Computed values

BiFeSrPbO₆ (F4̄3m), pressure: 9 GPa; DFT (PBE) (remark: not the ground state); density of states within about 0.2 eV of the Fermi level 0.245 states/eV per atom; spin polarisation near the Fermi level -82.29 %; largest spin moment on one atom 2.339 μB
MoNbN₂ (P3̄m1); DFT (PBEsol); density of states within about 0.2 eV of the Fermi level 0.380 states/eV per atom; mean Fermi velocity 6.196 10⁵ m/s
AlSb (R-3m); DFT (PBE); elastic constant C44 -2.00 GPa
ordered BaZr₀.₅Ti₀.₅O₃ (P4/mmm), (100) in-plane biaxial strain of -0.8%; PBE+U; calculated band gap 2.6 eV; vs lab value: unstrained BaZr0.5Ti0.5O3 (alloy, Pm-3m): band gap 3.3 eV (diffuse reflectance)